tetragonal Mo₂PtRh (I4/mmm)
functional: DFT (PBEsol)
atomic volume: 15 Å³ per atom

Nb2B (R-3m)
functional: vdW-DF3-opt2
atomic volume: 14 Å³ per atom

monoclinic MgCdZnSe₂S (C2)
functional: DFT (PBEsol)
atomic volume: 24 Å³ per atom

wurtzite BeO (P63mc), -2.25% uniaxial strain along [0001]
functional: Tersoff (force field)
atomic volume: 7 Å³ per atom
lab value: unstrained BeO (P63mc): volume 6.90 Å³/atom (diffraction)

Y2Ag2Se3S (Cm), at 6 GPa
functional: r2SCAN meta-GGA
atomic volume: 23 Å³ per atom

Mg2ScSn (P4/mmm), +2.4% biaxial strain in the (001) plane
functional: CHGNet 0.3.0 (machine-learned potential)
atomic volume: 22 Å³ per atom

tetragonal ZrRuPdGa (I4̄m2)
functional: rSCAN
atomic volume: 16 Å³ per atom

rhombohedral HgPbCl₆ (R3̄)
functional: PET-MAD-S 1.6+D3(BJ) (machine-learned potential)
atomic volume: 26 Å³ per atom

monoclinic YVO₄ (yttrium orthovanadate) (P2/c)
functional: r2SCAN meta-GGA
atomic volume: 12 Å³ per atom
lab value: YVO4 (I41/amd): volume 13.28 Å³/atom (diffraction)

hexagonal CoPd₅ (P6̄2m), +2.25% (101̄0) biaxial strain
functional: r2SCAN meta-GGA
remark: doubtful: the cell isn't fully relaxed
atomic volume: 15 Å³ per atom

monoclinic NiP2 (C2/c)
functional: vdW-DF-cx
atomic volume: 14 Å³ per atom
lab value: volume 14.50 Å³/atom (diffraction)

YPt3Ge (P4mm)
functional: AM05
atomic volume: 18 Å³ per atom

Mg6GeO8 (Fm-3m), at 12 GPa
functional: PET-OMat-S (machine-learned potential)
atomic volume: 9 Å³ per atom

tetragonal AgAuIn₂S₄ (I4̄)
functional: DFT-LDA
atomic volume: 23 Å³ per atom

orthorhombic SrCaPt₂Zn (Imm2)
functional: MS-PBEl
atomic volume: 22 Å³ per atom

orthorhombic SnCSi (Imm2)
functional: HSE06 hybrid DFT
atomic volume: 17 Å³ per atom

Na2AlGaTe4 (I-42m)
functional: r2SCAN-L
atomic volume: 29 Å³ per atom

rhombohedral BaVF₆ (R3̄m)
functional: DFT (PBEsol)
atomic volume: 14 Å³ per atom

tetragonal ZrNi₂Si₂ (I4/mmm), uniaxial strain ∥ [001]: +0.75%
functional: PET-OMAD-S (machine-learned potential)
atomic volume: 13 Å³ per atom
lab value: unstrained ZrNi2Si2 (I4/mmm): volume 13.61 Å³/atom (diffraction)

tetragonal Nb₃B₂ (P4/mbm)
functional: SOGGA
atomic volume: 12 Å³ per atom

rhombohedral ordered Ta₀.₆Nb₀.₄ (R3̄m)
functional: DFT (PBEsol)
atomic volume: 18 Å³ per atom

Be2MgHgSe4 (I-4)
functional: r2SCAN meta-GGA
atomic volume: 22 Å³ per atom

Ti4TaCu3 (P4/mmm)
functional: r2SCAN+rVV10
atomic volume: 15 Å³ per atom

trigonal TiPtS₃Se (P3m1), +0.8% (0001) biaxial strain
functional: rVV10
atomic volume: 21 Å³ per atom